Compound	Symmetry	System	Functional	Remark	Result	measured
Sc<sub>3</sub>YS<sub>6</sub>	Cm	-	rVV10	-	bulk modulus B<sub>0</sub> 40 GPa	-
CdSrC<sub>2</sub>N<sub>4</sub>	P2/m	-	GGA-PBEsol	-	κ<sub>l</sub>,avg (300 K) 2.646 W/(m·K); mean κ<sub>lat</sub> of the monoisotopic crystal at T = 300 K 2.650 W/(m·K)	-
AlMnMo	I4mm	-	TM	-	volume 13.3 Å³ per atom	-
Ga2Al2As3Bi	Cmm2	-	r²SCAN	-	direction-averaged hole mass m<sub>h</sub> (harmonic mean) 0.113 m0; Voigt–Reuss–Hill shear modulus 38.94 GPa; aggregate Young's modulus Y (VRH) 97.07 GPa; ν (Hill average) 0.246; longitudinal wave speed c<sub>L</sub> in a polycrystal 4.706 km s⁻¹	-
AlCoNiTi	F-43m	at 8 GPa	HSE	-	DOS near E<sub>F</sub> (about ±0.2 eV) 0.623 states/eV per atom; avg. Fermi velocity v<sub>F</sub> 3.773 10⁵ m/s	-
ordered Cs<sub>1.5</sub>K<sub>0.5</sub>S	P-4m2	-	GGA-PBEsol	-	m<sub>e</sub>* 0.35 m0	-
Tl<sub>2</sub>YLaTe<sub>4</sub>	P2/m	-	PET-MAD-S 1.6 (machine-learned potential)	-	E<sub>form</sub> -1.32 eV/atom	-
AlCdMnAgO<sub>4</sub>	I-4	-	DFT-LDA	-	DOS near E<sub>F</sub> (about ±0.4 eV) 0.390 states/eV per atom; spin polarization near the Fermi level 93.37 %; largest atomic spin magnetic moment 4.493 Bohr magnetons	-
α-CdSO4	Pmn21	at 8 GPa	r²SCAN	without LO-TO splitting	highest phonon wavenumber at q = 0 (without LO–TO splitting) 1147 1/cm	-
Lu<sub>2</sub>KF<sub>7</sub>	Cmmm	-	GGA-PBEsol	doubtful: two programs disagree under PBEsol	volume 16.0 Å³ per atom	-
TaSe2	R-3m	-	optB88-vdW	-	calculated energy gap 0.00 eV	TaSe2 (P63/mmc): band gap 0 eV (a metal, no gap)
VNbZrN<sub>3</sub>	P-3m1	-	r²SCAN+rVV10	-	E<sub>form</sub> -1.44 eV/atom	-